1. orthorhombic TiZrSi₄ (No. 38), ε_biax = -2.4% in the (100) plane: MACE-MPA-0 (machine-learned potential) strain energy per atom 14.84 meV per atom, avg. in-plane stress (+ = tension) -6.689 GPa
2. Ba2ZrTiO6 (P4/mmm), +1.5% uniaxial strain along [110]: revTPSS (remark: doubtful) electron band mass 0.70 m₀
3. cubic In₃Y (No. 221), under 10 GPa: PBEsol (remark: without LO-TO splitting) highest phonon wavenumber at q = 0 (without LO–TO splitting) 207 cm^-1
4. PtSnZr₂Te₈, 2D sheet: LDA mean nearest-neighbor separation 2.752 angstrom, height difference Δz between the highest and lowest atoms 3.582 angstrom, cell length a 7.701 angstrom, lattice constant b 13.68 angstrom, ⟨d⟩ from the Te site to its 3 NNs 2.831 angstrom
5. monoclinic Si₄GeSn₃ (No. 8), ε_biax = +2.4% in the (001) plane: PBE cell length a 8.620 angstrom, lattice constant b 8.547 angstrom, unit cell dimension c 5.851 angstrom, crystallographic density Dx 4.169 g/cm3, mean nearest-neighbor separation 2.531 angstrom, shortest Ge–neighbor distance in the first coordination shell 2.511 angstrom
6. cubic elemental manganese (No. 225): PBE cell volume per atom 10.7 Å³/atom; vs experiment: Mn (I-43m): volume = 12.21 Å³/atom (298 K, diffraction)
7. boron monophosphide, 2D sheet: PBE mean 2D Young's modulus 137.1 N/m
8. CuSiP2 (I-42d), +1.2% biaxial strain in the (001) plane: PBE cell volume per atom 18.4 Å³/atom
9. KSbO2S (P4mm), +2.25% shear strain between [001] and [110]: MACE-MPA-0 (machine-learned potential) strain energy per atom 0.725 meV per atom, shear stress 0.525 GPa
10. TiSnSi2O8 (P3), P3 order with 88% unlike pairs: rigid-ion Morse (force field) cell volume per atom 20.9 Å³/atom
11. Sc2BiAlO6 (R3): r²SCAN+rVV10 computed Eg (direct) 3.095 eV
12. GaAlNAs (Pmm2), -3% uniaxial strain along [001]: PBEsol longest As bond length in the first coordination shell 2.376 angstrom, strain averaged over the two transverse directions 1.132 %
13. tetragonal Al₂RhRu₃Ti₂ (No. 123), ε_biax = -2% in the (001) plane: PBE cell volume per atom 13.8 Å³/atom
14. cubic SnSi₃C₄ (No. 215), ε_biax = +0.5% in the (111) plane: PBEsol (remark: without LO-TO splitting) highest phonon wavenumber at q = 0 (without LO–TO splitting) 775 cm^-1
15. tetragonal calcium dihydride (No. 136): PBE+D3(BJ) (remark: doubtful: it includes the strain energy of another functional's geometry) formation energy -0.49 eV atom⁻¹; vs experiment: CaH2 (Pnma): formation enthalpy = -186.2 kJ/mol, or -0.6433 eV/atom (298 K)
16. orthorhombic ditantalum pentoxide (No. 25): optB88-vdW reciprocal of the direction-averaged inverse hole effective mass 1.804 m₀
17. AlB₃N₂P₂, 2D sheet, +3% in-plane biaxial strain: PBEsol (remark: doubtful) IP 5.69 eV
18. RuCuNi (P3m1): PBE crystallographic density Dx 9.939 g/cm3, mean nearest-neighbor separation 2.538 angstrom, cell length a 2.614 angstrom, unit cell dimension c 6.307 angstrom, ⟨d⟩ from the Cu site to its 12 NNs 2.614 angstrom
19. orthorhombic TiZrSr₂O₆ (No. 25): r2SCAN (remark: doubtful) formation energy -3.53 eV atom⁻¹
20. monoclinic Al₄Ga₄P₃As₅ (No. 6), +1.6% axial strain along [010] at fixed cross-section: HSE06@PBE computed band gap 1.69 eV
21. cubic sodium thallide (No. 227), ε_biax = +2% in the (110) plane: PBE+D4 cell volume per atom 28.2 Å³/atom; vs experiment: unstrained NaTl (Fd-3m): volume = 26.19 Å³/atom (diffraction)
22. molybdenum(IV) selenide, 2D sheet, with the lattice vectors of MoS₂: PBE CBM depth below vacuum 3.76 eV
23. high-temperature clinoenstatite (magnesium metasilicate) (No. 15), +1% axial strain along [100] at fixed cross-section: PBE (remark: without LO-TO splitting) highest phonon wavenumber at q = 0 (without LO–TO splitting) 1026 cm^-1; vs experiment: unstrained MgSiO3 (R-3): highest zone-centre phonon = 802 cm⁻¹ (powder, 293 K, Raman spectroscopy)
24. tetragonal Nb₄Ta₃N₇ (No. 139), I4/mmm configuration, 38% heteroatomic pairs: PBE DOS near EF (about ±0.4 eV) 0.463 states/eV per atom, energy difference ΔE with respect to the I4/mmm arrangement having 57% dissimilar-atom pairs 7.753 meV per atom
25. monoclinic Zn₃CdSe₃Te (No. 8), ε_[010] = -1.2%, uniaxial: PBE cell volume per atom 26.7 Å³/atom
26. YBiTe2 (P3m1), +1.8% shear strain between [1-100] and [0001]: LDA (remark: doubtful) DOS near EF (about ±0.4 eV) 0.491 states/eV per atom
27. hexagonal VTa₄N₅ (No. 187): PET-OMat-S (machine-learned potential) cell volume per atom 10.5 Å³/atom
28. monoclinic AgSbBr₄ (No. 10), under 1 GPa: LDA cell length a 6.228 angstrom, lattice constant b 3.987 angstrom, unit cell dimension c 6.708 angstrom, crystallographic density Dx 5.482 g/cm3, mean nearest-neighbor separation 2.735 angstrom
29. alpha-quartz silicon(IV) oxide (No. 154), ε_biax = -1% in the (0001) plane: HSE06@PBE computed band gap 7.73 eV; vs experiment: unstrained SiO2 (quartz, P3121): band gap = 9.0 eV (approximate)
30. PbCo2CO (Fmmm): PBE formation energy 0.04 eV atom⁻¹
31. cubic RuMoV₂ (No. 225), under 3 GPa: LDA (VWN)+SOC DOS near EF (about ±0.2 eV) 0.550 states/eV per atom
32. rhombohedral GaInPAs (No. 160), under biaxial strain of +2% in the (0001) plane, other dimensions fixed: PET-OMat-S (machine-learned potential) strain energy per atom 8.811 meV per atom, avg. in-plane stress (+ = tension) 2.668 GPa